| Formula | Symmetry | System | Method | Remark | Result | experiment |
|---|---|---|---|---|---|---|
| Ba2CoB2O6 | R-3m | - | SCAN | - | spin polarization P close to the Fermi level -100 %; highest spin moment of any atom 2.680 Bohr magnetons | - |
| Ti2Nb7 | C2/m, no. 12 | at 2 GPa | MACE-MPA-0 (machine-learned potential) | - | bulk elastic modulus 149 GPa | - |
| Bi2Ge2O7 | Fd-3m | +1.2% uniaxial strain along [001] | DFT-PBEsol | doubtful | m_h* (harmonic average over directions) 2.587 mₑ | - |
| Ni3Au2Zn3 | P-4m2, no. 115 | -0.75% uniaxial strain along [001] | CHGNet 0.3.0 (machine-learned potential) | - | volume 14 Å3/atom | - |
| CaK2Se2 | P-3m1, no. 164 | -0.8% biaxial strain in the (10-10) plane | DFT (LDA) | - | strain energy per atom 0.498 meV per atom; average in-plane stress (σ_xx + σ_yy)/2 (tensile > 0) -0.344 GPa | - |
| Fe7Pd9 | I4/mmm | +0.5% biaxial strain in the (110) plane | DFT-PBEsol | not the ground state | magnetization M 0.2 μB per atom | - |
| CrMoIr2 | P2/m, no. 10 | - | OFR2 | - | density of states within about 0.2 eV of the Fermi energy 0.805 states/eV per atom | - |
| Hf4Zn2Sn5 | P2/m, no. 10 | - | DFT (LDA) | doubtful: it includes the strain energy of another functional's geometry | formation energy -0.2 eV/atom | - |
| Fe6AlSnC2 | Fm-3m, no. 225 | - | MACE-MPA-0 (machine-learned potential) | - | Hill-averaged shear modulus G_H 109.4 GPa; VRH-averaged elastic modulus E 277.9 GPa; elastic stiffness coefficient c11 374.3 GPa; elastic stiffness coefficient c12 114.8 GPa; elastic stiffness coefficient c44 97.62 GPa; Hill-averaged Poisson ratio 0.270 | - |
| tetragonal AISe | - | +2.4% uniaxial strain along [001] | DFT (LDA) | - | 589 nm reflectivity 31.94 %; optical constant n at 589 nm 2.989; extinction coefficient k at 589 nm 1.287; optical constant n at 193 nm 1.724; extinction coefficient k at 193 nm 2.009 | unstrained AgInSe2 (chalcopyrite, I-42d): refractive index 2.62 (at 10600 nm) |
| PdAgZnAl | P-43m, no. 215 | - | DFT (r2SCAN) | - | volume 15 Å3/atom | - |
| Co6PtGe4 | P3m1, no. 156 | +3% biaxial strain in the (0001) plane, other dimensions held | DFT (r2SCAN) | - | magnetization M 0.7 μB per atom | - |
| C4H4I2CdN2 | C2/c, no. 15 | - | r2SCAN+D3(BJ) | - | bulk elastic modulus 15 GPa | - |
| GeIrSi | Pnma | - | DFT (LDA) | - | density of states within about 0.4 eV of the Fermi energy 0.358 states/eV per atom | - |
| dibismuth tritelluride | Fdd2, no. 43 | -2% biaxial strain in the (100) plane | GFN1-xTB (tight binding) | doubtful: it relaxed to a cell whose proportions differ from the given one's by over 8% | volume 28 Å3/atom | unstrained Bi2Te3 (R-3m): volume 33.95 Å³/atom (diffraction) |
| Ru3CuAl2 | P3m1, no. 156 | - | hybrid DFT (HSE06) | - | elastic stiffness coefficient c33 396.7 GPa; elastic stiffness coefficient c44 58.23 GPa; Hill-averaged Poisson ratio 0.328; polycrystalline longitudinal elastic wave velocity v_l 6.026 km/s; aggregate shear-wave velocity V_S 3.048 km/s; Debye characteristic temperature from elastic data 427.8 K | - |
| SrPbSe2 | P4/mmm, no. 123 | - | DFT-PBEsol | - | m_h* (harmonic average over directions) 0.130 mₑ | - |
| Co5Al | P-62m, no. 189 | - | DFT (LDA) | - | volume 10 Å3/atom | - |
| AgH4C2N3S2 | P2_1/c, no. 14 | - | DFT (LDA) | - | m_h* (harmonic average over directions) 0.963 mₑ | - |
| Hf3GeN | Cmcm, no. 63 | - | DFT (r2SCAN) | - | volume 16 Å3/atom | - |
| C12H18Cd2Cl4N6Se2 | P-1 | - | HSE06+D3 | - | calculated direct gap E_g,dir 3.718 eV | - |
| La3Sb2Te | P-3m1 | - | DFT (LDA) | - | volume 33 Å3/atom | - |
| RuPt3 | P4/nmm | - | DFT (r2SCAN) | - | volume 15 Å3/atom | - |
| ScSeF | Pmmn, no. 59 | - | rev-vdW-DF2 | - | calculated bandgap 0.8 eV | - |
| Ba2SrO3 | C2/m, no. 12 | C2 order | rigid-ion Morse (force field) | - | Hill-averaged shear modulus G_H 32.44 GPa; VRH-averaged elastic modulus E 82.92 GPa; maximum zone-centre vibrational frequency of the computational cell 431.8 cm^-1; E − E(Immm ordering) -3.472 meV per atom; Hill-averaged Poisson ratio 0.278; polycrystalline longitudinal elastic wave velocity v_l 4.254 km/s | - |
| AlGaTe2 | Cm, no. 8 | -3% biaxial strain in the (001) plane | HSE06+D3 | - | volume 30 Å3/atom | - |
| NpPSe | P4/nmm, no. 129 | - | PBEsol+SOC | - | calculated bandgap 0.0 eV | - |
| GeSi6C7 | Imm2, no. 44 | - | hybrid DFT (HSE06) | - | calculated direct gap E_g,dir 2.174 eV | - |
| HgZnO2 | R-3m, no. 166 | -2.4% biaxial strain in the (10-10) plane, other dimensions held | SevenNet-0 (machine-learned potential) | - | strain energy per atom 17.54 meV per atom; average in-plane stress (σ_xx + σ_yy)/2 (tensile > 0) -8.786 GPa | - |
| VFe2 | I4/mmm, no. 139 | - | DFT (r2SCAN) | doubtful | density of states within about 0.2 eV of the Fermi energy 0.433 states/eV per atom; average v_F 4.345 10⁵ m/s; spin polarization P close to the Fermi level 1.76 %; highest spin moment of any atom 2.586 Bohr magnetons | - |
| V5TaSiC3 | P3m1, no. 156 | - | DFT (r2SCAN) | - | D_calc 6.968 g/cm^3; average nearest-neighbor distance 2.145 Å; a 2.923 Å; c 16.10 Å; average first-shell bond length around the V site 2.343 Å | - |
| Sc6Al2O | Fm-3m, no. 225 | - | DFT (r2SCAN) | - | density of states within about 0.2 eV of the Fermi energy 1.022 states/eV per atom; Hill-averaged shear modulus G_H 50.56 GPa; VRH-averaged elastic modulus E 126.3 GPa; elastic stiffness coefficient c11 127.9 GPa; elastic stiffness coefficient c12 61.81 GPa; elastic stiffness coefficient c44 67.25 GPa | - |